| compound | space group | system | method | remark | result | experiment |
|---|---|---|---|---|---|---|
| NaHSe | P4/nmm | - | rev-vdW-DF2 | - | enthalpy of formation -0.55 eV atom⁻¹ | NaHSe (phase not stated): formation enthalpy = -27.8 kcal/mol (298 K) |
| Yb2PdAuSb2 | P-4m2 | - | SevenNet-l3i5 (machine-learned potential) | - | frequency of the lowest Γ-point optical mode (negative values denote imaginary frequencies) 33.13 cm-1 | - |
| In3Ag2Co2Sb3 | P3m1 | - | HSEsol | - | cell volume per atom 20.4 A^3/atom | - |
| Zn2InP2 | I4/mmm | - | HSEsol+SOC | - | cell volume per atom 19.0 A^3/atom | - |
| Mg3GaN3 | P63/mmc | - | PET-OMat-S (machine-learned potential) | - | incompressibility 91 GPa | - |
| Cd5ZnS2Te4 | Cm | (001)-plane biaxial strain: -1.5% | r2SCAN | - | direction-averaged hole mass mh (harmonic mean) 0.249 m₀; energy relative to the unstrained structure 3.930 meV/atom; mean in-plane stress σ∥ (positive = tensile) -1.264 GPa | - |
| rhombohedral Al4C3 | R-3m | - | SOGGA | - | cell volume per atom 11.4 A^3/atom | volume = 11.42 Å³/atom (diffraction) |
| UV2 | Fd-3m | - | MACE-MPA-0 (machine-learned potential) | - | cell volume per atom 16.3 A^3/atom | - |
| RuIrO4 | Pmn21 | - | LDA | without LO-TO splitting | highest-frequency Γ mode without LO–TO splitting 778 cm-1 | - |
| CaSnN2 | P4/nmm | - | SCAN | - | theoretical electronic band gap 0.90 eV | CaSnN2 (R-3m): band gap = 2.3 eV (UV-vis diffuse reflectance) |
| AlMnSb2O8 | Cmmm | - | r2SCAN | - | enthalpy of formation -2.10 eV atom⁻¹ | - |
| In2Al5As6Sb | R3m | -0.75% uniaxial strain along [1-100] | PBEsol | - | cell volume per atom 25.1 A^3/atom | - |
| Zn2SiO4-V | - | - | PBEsol | - | cell volume per atom 9.9 A^3/atom | volume = 9.90 Å³/atom (diffraction) |
| Si2HCl5 | P21/c | +3.6% uniaxial strain along [001] | HSE06+D3 | - | theoretical electronic band gap 6.15 eV | - |
| CuRhAl4 | Cmmm | - | r2SCAN | - | theoretical electronic band gap 0.00 eV | - |
| Co3Ni4 | C2/m | - | PBEsol | - | enthalpy of formation 0.00 eV atom⁻¹ | - |
| TiPd2 | I4/mmm | - | AM05 | - | cell volume per atom 14.9 A^3/atom | - |
| Rh3Zn2Sb | P-3m1 | - | r2SCAN-L | - | enthalpy of formation -0.42 eV atom⁻¹ | - |
| Li2InAlSSe3 | P1 | - | PBEsol | - | absorption edge at α = 10 μm⁻¹ 2.984 eV; optical reflectance for 589 nm light 21.42 %; refractive index at 589 nm 2.723; optical extinction coefficient at a wavelength of 589 nm 0.001; refractive index at 193 nm 2.146; optical extinction coefficient at a wavelength of 193 nm 1.741 | - |
| Pt7Sn | Fm-3m | - | WC | doubtful: it includes the strain energy of another functional's geometry | enthalpy of formation -0.19 eV atom⁻¹ | - |
| MoTaS4 | P-6m2 | uniaxial strain ε = -1.5% along [0001] | HSE06 | - | theoretical electronic band gap 0.00 eV | - |
| hexagonal LiO | P63/mmc | -1.5% biaxial strain in the (10-10) plane | r2SCAN | doubtful: two programs disagree under PBEsol | me* 0.96 m₀ | - |
| In3Ga2Sb2As3 | Cm | - | HSE06 | - | theoretical electronic band gap 0.34 eV | - |
| Ge6SnSSe6 | R3m | - | r2SCAN | - | incompressibility 30 GPa | - |